Calculated properties

MgZnSe2 in Pmn21, (010) surface, ending in ZnSe over MgSe
functional: r²SCAN+rVV10
surface energy per unit area: 0.54 J m-2

HoCo2Si2(101) surface in I4/mmm, Ho-terminated, with Co beneath
functional: r²SCAN
workfunction: 2.67 eV

Hf3O3N2 in Cmcm, Hf vacancy, site 4c at 0 0.19 0.25
functional: HSE
E(+1/+2) - E_VBM: 1.59 eV
E_CBM - E(+1/+2): 2.99 eV
E(0/+1) - E_VBM: 1.90 eV
E_CBM - E(0/+1): 2.68 eV
E(−4/0) - E_VBM: 2.32 eV
E_CBM - E(−4/0): 2.25 eV

ZnGe0.125Si0.875P2 in I-42d, random-alloy phase
functional: r²SCAN
formation energy: -0.39 eV/atom

Ba3TiS5 in I4/mcm, titanium self-interstitial (Ti(i))
functional: r²SCAN+rVV10 with HSE06 band edges
remark: further charges may be stable
zero-phonon transition energy for hole capture by the q = +1 defect: 1.38 eV
Franck–Condon relaxation energy on hole trapping by the +1 charge state: 0.39 eV
⟨ħω⟩ (h⁺ capture, initial q = +1): 31 meV
lower limit of the Huang-Rhys parameter for hole capture at q = +1: 12.6
classical barrier for nonradiative hole capture in charge state +1: 0.61 eV
vertical emission energy for radiative hole capture by the +1 state: 0.98 eV

Sr6Sc2Al4O15 in C2, Pr on Sr's site, site 2b at 0 0.94 0.5, in the growth that favours it most
functional: r²SCAN with HSE06 band edges
E_f(q = +1, EF = E_VBM): -4.16 eV
E_f(q = -1, EF = E_VBM): 6.18 eV

IGZO (InGaZnO4) in P2/m, tin incorporated on the gallium sublattice adjacent to an indium vacancy defect (Sn(Ga)–Vac(In)), atomically ordered alloy
functional: HSE
remark: Sn_Ga–v_In(-2) can rearrange into a lower defect; Sn_Ga–v_In can rearrange into a lower defect
binding energy Eb (energy released on pairing) for EF = Ev + Eg/2: 0.94 eV
binding energy Eb (energy released on pairing) for n-type limit, EF = Ec: 0.94 eV

Ga2AlTe3 in C2/m
functional: r²SCAN+rVV10
average volume per atom: 30.8 A^3/atom

Y3MgZn4 in R-3m, (0001) surface, ending in half a plane of Zn over Y
functional: r²SCAN
γ_avg: 1.19 J m-2
average of the principal surface stresses (mean of both faces, tension positive): 1.7 N/m

diamond cubic Si in Fd-3m, Te on Si's site next to a vacancy of Si
functional: HSE
binding energy Eb (energy released on pairing) for p-type limit, EF = Ev: 1.59 eV
binding energy Eb (energy released on pairing) for EF = Ev + Eg/2: 2.46 eV
binding energy Eb (energy released on pairing) for neutral pair from neutral constituents: 3.06 eV

silver indium sulfide (AgInS2) in Pna21, fluorine incorporated on the sulfur sublattice (F(S)), position 4a, x/a = 0.09, y/b = 0.13, z/c = 0.38
functional: HSE
E(0/+1) - E_VBM: 1.58 eV
E_CBM - E(0/+1): 0.02 eV

V5Mo2(010) surface in C2/m, V5Mo2-terminated, with V5Mo2 beneath
functional: r²SCAN
azimuthally averaged tensile surface stress: 3.2 N/m

2H-silicon carbide in P63mc
functional: r²SCAN with HSE06 band edges
p-type Fermi-level pinning energy relative to the valence band maximum: -0.79 eV
n-type doping limit below the CBM: -1.14 eV

Lu2CdS4 in Fd-3m, (111) surface, ending in half a plane of Lu over Cd
functional: r²SCAN
surface energy per unit area: 0.86 J m-2

SrAgAsO4 in Cmcm, strontium-on-silver antisite defect (Sr(Ag)), in equilibrium with the host's decomposition products
functional: r²SCAN with HSE06 band edges
formation energy for EF in the middle of the band gap: 0.86 eV

In2AlN3 in Cmc21, silicon incorporated on the aluminum sublattice (Si(Al))
functional: r²SCAN with HSE06 band edges
remark: Its formation energy is below zero at every Fermi level, so either the crystal takes up this defect in bulk, or a competing phase that would limit it isn't listed
E(0/+1) - E_VBM: 2.04 eV
E_CBM - E(0/+1): 0.02 eV

BaYPt2Zn2 in P-3m1, (10-11) surface, ending in half a plane of Y over Pt
functional: r²SCAN
workfunction: 3.12 eV

Hg2P2Se6 in C2/c, oxygen incorporated on the selenium sublattice (O(Se)), 8f lattice site located at 0.21, 0.11, 0.16
functional: r²SCAN+rVV10 with HSE06 band edges
zero-phonon transition energy for hole capture by the q = -2 defect: 1.50 eV
Franck–Condon relaxation energy on hole trapping by the -2 charge state: 0.72 eV
⟨ħω⟩ (h⁺ capture, initial q = -2): 15 meV
lower limit of the Huang-Rhys parameter for hole capture at q = -2: 47.0
classical barrier for nonradiative hole capture in charge state -2: 0.21 eV
vertical emission energy for radiative hole capture by the -2 state: 0.77 eV

Cu2AlBSe4 in I-4, Eu on Cu's site, site 2c at 0 0.5 0.25
functional: r²SCAN with HSE06 band edges
remark: further charges may be stable
emission FWHM at 300 K for hole capture in charge state 0: 0.44 eV

double perovskite strontium zinc tungstate in P21/c
functional: r²SCAN
average volume per atom: 12.5 A^3/atom
measured: volume 12.52 Å³/atom (diffraction)

rutile titanium dioxide, copper incorporated on the titanium sublattice (Cu(Ti))
functional: r²SCAN with HSE06 band edges
remark: further charges may be stable
number of unpaired electrons per defect of charge -1: 2
number of unpaired electrons per defect of charge -2: 1
number of unpaired electrons per defect of charge -3: 0.00

Sr2MgWO6 in I4/m, (101) surface, ending in half a plane of Mg over O, from the bulk band edges
functional: HSE
E_vac − E_VBM: 5.29 eV

La3Mo4O16F in P-1, molybdenum-on-lanthanum antisite defect (Mo(La)), crystallographic site 2i, (x, y, z) = (0.28, 0.66, 0.11)
functional: r²SCAN with HSE06 band edges
E(+2/+3) - E_VBM: 2.37 eV
E_CBM - E(+2/+3): 2.72 eV
E(+1/+2) - E_VBM: 2.69 eV
E_CBM - E(+1/+2): 2.40 eV
E(0/+1) - E_VBM: 3.15 eV
E_CBM - E(0/+1): 1.94 eV

Ca2MnIr3(10-11) surface in R-3m, Ir-terminated, with Ca beneath and, on the other side, Ca-terminated, with MnIr2 beneath
functional: r²SCAN
γ_avg: 1.55 J m-2
average of the principal surface stresses (mean of both faces, tension positive): 1.5 N/m